First-principles data

Task: estimate the DFT (PBEsol) result for IrCS₄ [P2₁/c] (+0.75% uniaxial strain along [100]).
Answer: density of states within about 0.4 eV of the Fermi level 0.138 states/eV per atom, energy relative to the unstrained cell 0.359 meV/atom and uniaxial stress, positive in tension 0.983 GPa

Task: estimate the DFT (PBEsol) result for Pb₂SnZrO₆ [P4/mmm].
Answer: volume 13.8 Å³ per atom

Task: estimate the DFT (PBE) result for a 2D form of tantalum(IV) selenide.
Answer: lattice constant a 3.473 Å, mean distance to the nearest neighbour 2.614 Å, height between the outermost atoms 3.354 Å, shortest distance from Se to its first shell of neighbours 2.614 Å and longest distance from Se to its first shell of neighbours 2.614 Å

Q: What does DFT (PBEsol) give for europium monotelluride [Fm3̄m] (+1% uniaxial strain along [111]) (remark: doubtful)?
A: The density of states within about 0.2 eV of the Fermi level is 0.728 states/eV per atom and the spin polarisation near the Fermi level is 83.40 %.

Q: What does DFT (PBE) give for Cs2NaInCl6 [Fm-3m]?
A: The volume is 31.0 Å³ per atom.

Task: estimate the DFT (PBE) result for cubic inverse perovskite Ca₃SiO.
Answer: formation energy -1.47 eV per atom

Q: What does r2SCAN+D3(BJ) give for In₃GaP₄ [P4̄m2] (+1.6% biaxial strain in the (001) plane)?
A: The calculated smallest direct gap is 0.887 eV.
When In0.75Ga0.25P (P63mc) is measured, the band gap is 1.6 eV (nanostructure, 10 K, photoluminescence assigned to band-to-band emission).

Task: estimate the DFT (PBEsol) result for In₂GaAlS₆ [P6̄m2].
Answer: elastic constant C13 48.32 GPa, elastic constant C33 152.5 GPa, elastic constant C44 40.05 GPa, Poisson's ratio (Hill average) 0.338, longitudinal speed of sound in a polycrystal 5.428 km/s and transverse speed of sound in a polycrystal 2.685 km/s

Q: What does DFT (PBEsol) give for BaSrZr₂O₆ [P4/mmm] (remark: doubtful)?
A: The hole mass (harmonic mean over directions) is 1.214 m_e.

Task: estimate the SevenNet-0 (machine-learned potential) result for GaGeInO₄ [R3m] (remark: without LO-TO splitting).
Answer: highest zone-center phonon frequency 615 cm⁻¹

Q: What does r2SCAN+D3(BJ) give for CGSe [Pmn2₁] (remark: doubtful: it includes the strain energy of another functional's geometry)?
A: The energy relative to the I-42d order is 68.21 meV/atom.

Task: estimate the HSEsol+SOC result for Mg2TeSe [P-6m2].
Answer: calculated smallest direct gap 1.718 eV

Task: estimate the revPBE result for Ti₃Co₃SiGe₂ [P6̄2m].
Answer: volume 13.7 Å³ per atom

Q: What does PET-MAD-S 1.6 (machine-learned potential) give for TaNbC₂ [P6̄]?
A: The lowest optical phonon at the zone centre (negative if imaginary) is 131.1 cm⁻¹.

Task: estimate the DFT (PBE) result for Pt₂GeSi [Pmn2₁] (+3% biaxial strain in the (001) plane).
Answer: volume 16.6 Å³ per atom

Task: estimate the DFT (PBE) result for carborundum [P6̄m2] (started as WC type).
Answer: density of states within about 0.2 eV of the Fermi level 0.293 states/eV per atom and mean Fermi velocity 10.63 10⁵ m/s

Q: What does DFT (PBEsol) give for GaAl₂N₃ [P3m1] (+1% uniaxial strain along [0001])?
A: The lattice constant a is 3.119 Å, the lattice constant c is 7.727 Å, the density is 4.227 g/cm³, the mean distance to the nearest neighbour is 1.908 Å, the shortest distance from Al to its first shell of neighbours is 1.898 Å and the longest distance from Al to its first shell of neighbours is 1.909 Å.

Task: estimate the r2SCAN0 result for germanium(IV) oxide [Pccn].
Answer: calculated smallest direct gap 6.463 eV
Measurements on GeO2 (rutile, P42/mnm) find a band gap of 4.68 eV (10 K, optical absorption).

Task: estimate the DFT (PBEsol) result for CsInS₃ [P2₁/c].
Answer: mean distance from the S site to its 2 nearest neighbours 2.347 Å

Task: estimate the DFT (PBEsol) result for ZrTiMo₄N₆ [P3̄m1] (+2.25% biaxial strain in the (0001) plane).
Answer: lattice constant a 2.928 Å, lattice constant c 16.80 Å, density 8.077 g/cm³, mean distance to the nearest neighbour 2.175 Å, shortest distance from Ti to its first shell of neighbours 2.142 Å and longest distance from Ti to its first shell of neighbours 2.142 Å

Q: What does DFT (PBEsol) give for Mn₂SSe [C2/m] (-0.8% uniaxial strain along [001])?
A: The longest distance from S to its first shell of neighbours is 2.535 Å and the mean transverse strain is 0.221 %.

Task: estimate the DFT (PBE) result for Au₄Cu₂Pd₃Sb₃ [P3m1].
Answer: lattice constant a 4.289 Å, lattice constant c 15.86 Å, density 10.51 g/cm³ and mean distance to the nearest neighbour 2.633 Å

Q: What does DFT (PBE) give for In₂BAlN₄ [Pm]?
A: The mean electron effective mass is 0.14 electron masses.

Task: estimate the hybrid DFT (HSE06) result for zinc-blende tin monocarbide.
Answer: calculated smallest direct gap 1.447 eV